First-principles data

hexagonal CuCaP (P63/mmc, #194) by DFT (PBEsol) → V/N 17.8 Å3/atom
tetragonal BeLiAs (P4/nmm, #129), germanium-for-arsenic substitution (GeAs), 1-in-8 replacement by PET-OMat-S (machine-learned potential) → substitution energy 1.35 eV
rhombohedral AlGaIn2O6 (R3, #146) by DFT (PBE) → V/N 11.1 Å3/atom
In3Ga2P4As (R3m), (11-20) surface, 8.2 Å film by DFT (PBE) → ionization potential 5.19 eV
trigonal ordered CdS0.5Te0.5 (P3m1, #156) by DFT (PBEsol) → lattice parameter along the a axis 4.346 angstrom, c 7.143 angstrom, volumetric mass density 5.465 g/cc, average nearest-neighbor distance 2.596 angstrom, mean separation ⟨d⟩ between sulfur and its 4 closest neighbors 2.578 angstrom
TaCo3 (R-3m), (0001) surface, 10.3 Å film by DFT (r2SCAN) (remark: doubtful: it includes the strain energy of another functional's geometry) → specific surface energy 2.31 J m⁻²
B20 RuSi by SevenNet-0 (machine-learned potential) → V/N 13.0 Å3/atom
hexagonal PtNi(11-20) surface (P-6m2, #187), slab thickness = 6.7 Å by DFT (PBEsol) → average nearest-neighbor distance 2.469 angstrom, slab thickness d between the centres of the outermost atoms 5.229 angstrom, minimum nearest-neighbour distance 2.384 angstrom
orthorhombic Si2CGe (Pmm2, #25) by DFT (PBE) → electronic density of states near the Fermi level (within about 0.4 eV) 0.128 states/eV per atom
rhombohedral W2Ba3O9 (R-3c, #167), strontium-for-barium substitution (SrBa), 1-in-6 replacement by DFT (PBE) → calculated maximum gap around the Fermi energy 3.482 eV, calculated electronic gap between occupied and empty levels 3.482 eV
Na2MnCl4 (Pbam) by DFT (PBEsol) → V/N 22.1 Å3/atom [experimental value: volume 22.66 Å³/atom (diffraction)]
trigonal Hf2CN (P-3m1, #164) by DFT (PBEsol) → electronic density of states near the Fermi level (within about 0.2 eV) 0.292 states/eV per atom, average Fermi velocity 5.504 10⁵ m/s
trigonal ordered W0.5Mo0.5Al5 (P312, #149), neutral aluminum-site vacancy (VAl) (site 5 of 5), 36-site supercell by DFT (PBEsol) (remark: doubtful: the average over energy may be far from the value at the Fermi level itself, and can even change the other way) → electronic density of states near the Fermi level (within about 0.4 eV) 0.276 states/eV per atom
trigonal ZrSSe (P3m1, #156), 2D form, 1 monolayer by HSE06@PBE (remark: doubtful) → ionization potential 6.19 eV
BaSrTi2O6 (P4mm), V substituting for Ti (6-fold site), 1 in 6 by DFT (PBE) → total magnetization of the cell 1 Bohr magnetons, maximum local spin moment 0.812 Bohr magnetons
cubic BaSnO3 (Pm-3m), neutral Li interstitial, 35-atom cell, from the pure elements by DFT (PBEsol) → formation enthalpy 0.27 eV
hexagonal SnIn (P63/mmc, #194) by DFT (PBEsol) (remark: doubtful) → electronic density of states near the Fermi level (within about 0.2 eV) 0.587 states/eV per atom, average Fermi velocity 10.23 10⁵ m/s
YScInN3 (Pmmm) by DFT-LDA (remark: doubtful: it includes the strain energy of another functional's geometry) → formation enthalpy -1.41 eV per atom
α-Ti(0001) surface (P63/mmc, #194), slab thickness = 11.5 Å by DFT (PBE) → electronic density of states near the Fermi level (within about 0.2 eV) 1.411 states/eV per atom
monoclinic AgLi4F5 (C2/m, #12), neutral lithium-site vacancy (VLi) (6-fold site), 30-site supercell by DFT (PBEsol) → avg. 1NN radial relaxation around the defect (+ outward, − inward) 0.214 angstrom, maximum host-atom displacement 0.511 angstrom
ZnCd3O4 (P-43m), Li substituting for Zn, 1 in 4 by DFT (PBE) → lattice parameter along the a axis 4.990 angstrom, average bond length at the dopant site (4 nearest neighbors) 2.053 angstrom, relative change in volume per atom -0.536 %
trigonal Cd5MgS3Se3 (P3m1, #156), neutral hydrogen at an interstitial site (H(i)), 36-site supercell by DFT (PBE) → maximum host-atom displacement 0.614 angstrom
Hf3Sb (P63/mmc), (0001) surface, 10.3 Å film by PBE+rVV10L → work function 4.18 eV
tetragonal ordered Hf0.5Ti0.5O2 (I41/a, #88) by WC (remark: doubtful: it includes the strain energy of another functional's geometry) → formation enthalpy -3.32 eV per atom [experimental value: HfTiO4 (orthorhombic alpha-PbO2 type, disordered, Pbcn): formation enthalpy -2034 kJ/mol (powder, 298 K, oxide-melt solution calorimetry with tabulated oxide enthalpies)]